Simulation summary

- KI (potassium iodide) in Fm-3m, under 8 GPa: PBE volume 33.0 Å³ per atom [experiment: KI (Fm-3m) at ambient pressure: volume = 43.78 Å³/atom (diffraction)]